| compound | symmetry | system | observed | functional | remark | bulk modulus [GPa] |
|---|---|---|---|---|---|---|
| Mg3Y2Bi4 | P-43m | - | - | MACE-MPA-0 (machine-learned potential) | - | 41 |
| Zn3S2Te | P3m1 | - | - | LDA | - | 71 |
| Ga4SbAs3 | P-43m | on the lattice of In4SbAs3 | - | PET-OMat-S (machine-learned potential) | - | 18 |
| Cs4MgAs2Cl12 | R-3m | - | - | SevenNet-0 (machine-learned potential) | - | 9 |
| HfTa2C2Si | P-3m1 | - | - | MACE-MPA-0 (machine-learned potential) | - | 198 |
| W2SeTe3 | P-6m2 | P3m1 order with 15% unlike pairs | - | PBE+D3(BJ) | - | 51 |
| AgLiTaNbO6 | R3 | - | - | MACE-MPA-0 (machine-learned potential) | - | 102 |
| CuAu-ordered Ga2AsSb | - | on the lattice of Al2AsSb | - | LDA | - | 60 |
| VRu | Pm-3m | on the lattice of VFe | - | PBEsol | - | 487 |
| cubic HfO2 | Fm-3m | - | HfO2 (PbCl2 type, Pnma): bulk modulus = 340 GPa | PBE | - | 253 |
| beta-NiH | - | - | bulk modulus = 191 GPa (gamma2, fcc metal lattice with octahedral H (rocksalt), powder, 300 K, x-ray diffraction equation of state) | PBE | - | 198 |
| Fe3Pt2Ni3 | P4mm | - | - | EAM (force field) | - | 184 |
| Ca3Al | Fm-3m | - | - | PET-MAD-S 1.6 (machine-learned potential) | - | 29 |
| ZrHfN2 | P4/mmm | - | - | PET-OMat-S (machine-learned potential) | - | 247 |
| Ba2ZrPbO6 | P4/mmm | - | - | PBE | - | 126 |
| cubic Ag2O | Pn-3m | - | - | SevenNet-0 (machine-learned potential) | - | 59 |
| TiWAl6 | P4/mmm | - | - | PET-MAD-S 1.6 (machine-learned potential) | - | 122 |
| Ga4AlP5 | I-4m2 | - | - | GFN1-xTB (tight binding) | - | 69 |
| MnPtF6 | R-3 | - | - | PET-OMat-S (machine-learned potential) | not the ground state | 22 |
| CoAu2Ag | Pmm2 | - | - | EAM (force field) | - | 160 |
| Ca3Ag3P2As | P-6 | - | - | PET-OMat-S (machine-learned potential) | - | 64 |
| Al2PAs | P3m1 | - | - | PET-OMAD-S (machine-learned potential) | - | 74 |
| diamond (C) | - | - | bulk modulus = 443 GPa (diamond, 298 K) | WC | - | 451 |
| GaY2N3 | P3m1 | - | - | MACE-MPA-0 (machine-learned potential) | - | 96 |
| Zn2AsH | P4/mmm | - | - | PBE | - | 77 |
| HfTaNb2N4 | C2/m | - | - | PET-OMat-S (machine-learned potential) | - | 273 |
| V4CN3 | Pm-3m | at 7.5 GPa | - | PET-MAD-S 1.6 (machine-learned potential) | - | 292 |
| Ni2CuIn | Amm2 | - | - | PET-OMat-S (machine-learned potential) | - | 141 |
| Hf2SnPtS8 | P2/m | - | - | PET-OMAD-S+D3(BJ) (machine-learned potential) | - | 49 |
| TaNb3Sb4 | Pmm2 | - | - | PET-MAD-S 1.6 (machine-learned potential) | - | 116 |
| TiTa2NbAl12 | Pmmm | - | - | PET-MAD-S 1.6 (machine-learned potential) | - | 120 |
| Pb2Zn2Se3Te | Pm | - | - | PET-OMAD-S (machine-learned potential) | - | 41 |